When Zn2Pb2As3P (R3m) is calculated with PET-MAD-S 1.6 (machine-learned potential), the formation energy is -0.08 eV per atom.

When monoclinic Nb2S5 (P2/m, No. 10) is calculated with DFT (r2SCAN) (remark: doubtful: it includes the strain energy of another functional's geometry), the formation energy is -0.73 eV per atom.

We ran HSEsol on a sheet of Hf4ZrSe10 (+4.8% biaxial strain in its plane) and found that its electron affinity is 4.79 eV.

We ran PET-MAD-S 1.6 (machine-learned potential) on hexagonal diplatinum silicide (P63/mmc, No. 194) (at 6 GPa) (remark: doubtful: it relaxed to a cell whose proportions differ from the given one's by over 8%) and found that its volume is 14.2 Å³ per atom. When Pt2Si (I4/mmm) at ambient pressure is measured, the volume is 15.49 Å³/atom (diffraction).

We ran PET-OMAD-S (machine-learned potential) on monoclinic PtReS4 (P2/m, No. 10) (remark: doubtful: it includes the strain energy of another functional's geometry) and found that its formation energy is -0.30 eV per atom.

When MgO (Fm-3m) is calculated with HSE06@PBE, the calculated smallest direct gap is 6.890 eV. Experiment gives it a band gap of 7.8 eV.

We ran r2SCAN+rVV10 on rhombohedral PbCdI4 (R-3m, No. 166) and found that its bulk modulus is 16 GPa.

We ran vdW-DF on monoclinic GeSi2N4 (P21/m, No. 11) (+2% biaxial strain in the (001) plane) and found that its hole mass (harmonic mean over directions) is 1.089 m_e.

When orthorhombic Ru3Co5 (Pmm2, No. 25) (+3% biaxial strain in the (010) plane) is calculated with DFT (LDA), the lattice constant a is 3.624 Å, the lattice constant b is 4.951 Å, the lattice constant c is 5.132 Å, the density is 10.78 g/cm³, the mean distance to the nearest neighbour is 2.454 Å and the shortest distance from Co to its first shell of neighbours is 2.445 Å.

We ran PBEsol+D3 on monoclinic In3Al3P2As4 (Cm, No. 8) (+0.8% biaxial strain in the (010) plane) and found that its hole mass (harmonic mean over directions) is 0.165 m_e.

When MgCdSn2O6 (R3) (+3.6% shear strain between [11-20] and [0001]) is calculated with PBE+D3(BJ), the electron effective mass is 0.20 electron masses.

We ran DFT (r2SCAN) on orthorhombic ordered Sc0.4In0.2Al0.4N (Immm, No. 71) and found that its volume is 10.6 Å³ per atom.